First-principles data

- MoSTe, two-dimensional (2D) nanosheet, two layers, parallel, Te over a hollow: r2SCAN+D3(BJ) lattice constant a 3.351 Å, mean distance to the nearest neighbour 2.520 Å, height between the outermost atoms 9.933 Å, spacing of the two layers' centres 6.577 Å
- NbSSe, sheet, two layers, parallel, Se over a hollow: GGA-PBE (remark: doubtful) work function 5.76 eV
- NbWS₂Se₂ in Pm, 1 + 1 superlattice: r²SCAN density of states within about 0.4 eV of the Fermi level 0.345 states/eV per atom
- tetragonal WSi2 in I4/mmm: SevenNet-0 (machine-learned potential) elastic constant C44 58.93 GPa, Poisson's ratio (Hill average) 0.365, longitudinal speed of sound in a polycrystal 5.596 km/s, transverse speed of sound in a polycrystal 2.583 km/s, elastic Debye temperature 362.0 K; vs experiment: C44 211.6 GPa, Poisson's ratio 0.14, Debye temperature 715 K
- Hf₃O in P6₃22: GGA-PBEsol (remark: doubtful) energy of formation -1.46 eV/atom
- Pb2CSn in P63mc: DFT-LDA energy of formation 0.92 eV/atom
- VGeSe4 in P-3m1, 1 + 1 superlattice: optB86b-vdW (remark: doubtful: it includes the strain energy of another functional's geometry) energy of formation -0.40 eV/atom
- Ag4CoCuSn2 in Pm, 2 + 2 superlattice: DFT-LDA net moment 0.15 μB/atom
- TaWS₂Se₂ in Pm: rev-vdW-DF2 (remark: doubtful: it includes the strain energy of another functional's geometry) energy of formation -0.87 eV/atom
- WGeSi in I4mm: GGA-PBE (remark: doubtful: it includes the strain energy of another functional's geometry) energy of formation -0.06 eV/atom
- InGaAl₄P₂As₄ in Pmm2, 1 + 1 superlattice: GGA-PBE mean electron mass 0.11 m_e
- ordered Hf₀.₅Zr₀.₅O₂ in Pc, 1 + 1 superlattice: GGA-PBEsol density 8.351 g/cm³, mean distance to the nearest neighbour 2.060 Å, lattice constant a 5.027 Å, lattice constant b 5.230 Å, lattice constant c 5.048 Å, β of the conventional cell 90.37 °
- Pd₃CoSe₂Te₂ in P3m1: GGA-PBE volume 19.4 Å³/atom
- ordered NiSi₀.₂₅Ge₀.₇₅ in Pm: SCAN (remark: doubtful: it includes the strain energy of another functional's geometry) energy of formation -0.39 eV/atom
- WSSe, two-dimensional (2D) nanosheet, two layers, parallel, Se over a hollow: LDA+SOC (remark: doubtful) ionization energy 5.80 eV
- Ti₂TaCrC₂ in P6₃/mmc: GGA-PBEsol energy of formation -0.46 eV/atom
- CdI₂, two-dimensional (2D) nanosheet, two layers, turned 180°, I over I: r²SCAN electron affinity 3.84 eV
- Bi₂SeTe₂, two-dimensional (2D) nanosheet, two layers, turned 180°, Te over Se: PBE+D3(BJ) (remark: doubtful) ionization energy 5.05 eV
- SnSTe, sheet, two layers, parallel, Te over Te: DFT-LDA (remark: doubtful) work function 5.71 eV
- PbSnSTe in P4/mmm: DFT-LDA density 7.125 g/cm³, mean distance to the nearest neighbour 3.030 Å, lattice constant a 4.321 Å, lattice constant c 6.061 Å, mean distance from S to its 6 nearest neighbours 3.047 Å
- Li₂AgAuPd₂O₄ in Pmm2, 1 + 1 superlattice: GGA-PBE mean distance from Au to its 2 nearest neighbours 2.252 Å
- paraelectric LiTaO₃: GGA-PBEsol lattice constant a 5.183 Å, lattice constant c 13.66 Å, density 7.392 g/cm³, mean distance to the nearest neighbour 1.971 Å, mean distance from Li to its 3 nearest neighbours 1.968 Å; vs experiment: a = 5.22, c = 13.763 Å (trigonal); LiTaO3 (R3c): density 7450 kg/m³ (single crystal, trigonal 3m)
- AgInS2 in P-4m2: GGA-PBEsol (remark: doubtful: the gap is so narrow that the bands may be crossed or inverted) calculated band gap 0.11 eV; vs experiment: AgInS2 (chalcopyrite, I-42d): band gap 1.9 eV
- K₂Cu₂MnCdS₄ in P4̄m2, 2 + 2 superlattice: GGA-PBEsol largest spin moment on one atom 3.961 μB
- rock-salt PbSe in Fm3̄m: GW (G0W0@PBE) calculated band gap 0.67 eV; vs experiment: band gap 0.27 eV (cubic, 300 K)
- Sb₂Se₂Te, two-dimensional (2D) nanosheet: HSE calculated band gap 1.21 eV
- TiReS₂TeSe in P3m1, 1 + 1 superlattice: r2SCAN+rVV10 (remark: doubtful: it includes the strain energy of another functional's geometry) energy of formation -0.66 eV/atom
- ordered InI₀.₅Br₀.₅ in Amm2, 1 + 1 superlattice: PET-OMat-S+D3(BJ) (machine-learned potential) volume 33.8 Å³/atom
- ordered ZnSe₀.₅S₀.₅ in P3m1, 4 + 4 superlattice: GGA-PBE volume 21.9 Å³/atom
- ordered GaTe₀.₅Se₀.₅, two-dimensional (2D) nanosheet, two layers, parallel, Te over Se: DFT-LDA binding energy of the two layers 0.092 J/m²
- LaThZn4 in Pmma, 2 + 2 superlattice: MACE-MPA-0 (machine-learned potential) volume 22.1 Å³/atom
- GeBrI, sheet, two layers, parallel, I over Ge: GGA-PBE (remark: doubtful) ionization energy 6.42 eV